First-principles data

| formula | space group | case | theory | remark | formation energy per atom [eV/atom] | measured |
|---|---|---|---|---|---|---|
| ordered Ta0.25Nb0.75 | Cmcm | - | HSE06 hybrid DFT | - | 0.00 | - |
| IrNi3Ta2 | R-3m | - | HSE06 hybrid DFT | - | -0.28 | - |
| ZnLiFrTeSe | C2221 | - | GGA-PBEsol | - | -0.94 | - |
| Al7Ag2 | P-31m | - | HSE06 hybrid DFT | doubtful: it includes the strain energy of another functional's geometry | -0.01 | - |
| GaZnCaSr | F-43m | - | DFT-LDA | - | -0.30 | - |
| Pb2AgCuN2O2 | Pm | - | GGA-PBEsol | - | 0.18 | - |
| Mg2CaBaSr2P2As2 | Cm | - | PET-OMat-S (machine-learned potential) | - | -1.03 | - |
| TiB3N4 | Pm | - | r2SCAN+SOC | doubtful: it includes the strain energy of another functional's geometry | -1.07 | - |
| ordered PbSe0.25Te0.75 | P4/mmm | - | GGA-PBEsol | - | -0.40 | - |
| rutile-type RuO2 | - | - | r2SCAN+D3(BJ) | - | -1.19 | formation enthalpy -305.1 kJ/mol, or -1.054 eV/atom (298 K, Kubaschewski thermochemical tables) |
| Al3CuTi2 | R-3m | - | TM | - | -0.40 | - |
| TiNiPt5 | P4/mmm | - | HSE06 hybrid DFT | - | -0.47 | - |
| CdSn2S2Se | P3m1 | - | HSE06 hybrid DFT | - | -0.44 | - |
| gamma-Ge3N4 | - | - | GGA-PBEsol | doubtful: two programs disagree under PBEsol | -0.11 | Ge3N4 (phase not stated): formation enthalpy -15.1 kcal/mol (298 K) |
| Ga3PAsSb | Cm | - | DFT-LDA | doubtful: it includes the strain energy of another functional's geometry | -0.25 | - |
| CaNa2SbH | P4/mmm | - | vdW-DF2 | - | -0.65 | - |
| Hg3ZnSe2STe | Pm | - | HSE06 hybrid DFT | - | -0.39 | - |
| LaTeO | I4/mmm | - | r2SCAN meta-GGA | - | -2.72 | - |
| ordered Hf0.75Zr1.25S | Cm | - | PET-OMat-S (machine-learned potential) | - | -1.06 | - |
| SO2 | Aea2 | - | PBEsol+D3(BJ) | - | -1.13 | - |
| ZrNbB4 | Pmmm | 1 + 1 superlattice | RPA@r2SCAN | - | -0.90 | - |
| InCoSc2 | P4/mmm | - | PET-OMat-S (machine-learned potential) | - | -0.43 | - |
| Ga2Sb2TeS3Se2 | P1 | - | r2SCAN meta-GGA | - | -0.42 | - |
| Au4PdSr | P-6m2 | - | PET-OMat-S (machine-learned potential) | - | -0.52 | - |